Calculated properties

compound, symmetry, system, measured, functional, result
Zr8O3N2, C2/m, (221) surface, -, r2SCAN, surface energy 1.80 J/m²
Ba2Ge3Si, Imm2, -, -, r2SCAN+rVV10, shear modulus μ 25 GPa; Young's modulus 63 GPa
monoclinic CaMgNa2O8P2, "P21/c, no. 14", -, volume 11.32 Å³/atom (diffraction), r2SCAN, V/N 11.3 Å3/atom
tetragonal BeO14Pb4Si4Zn, "P-4, no. 81", -, -, "r2SCAN, of the electrons alone, at long wavelengths", birefringence 0.053; refraction index 1.951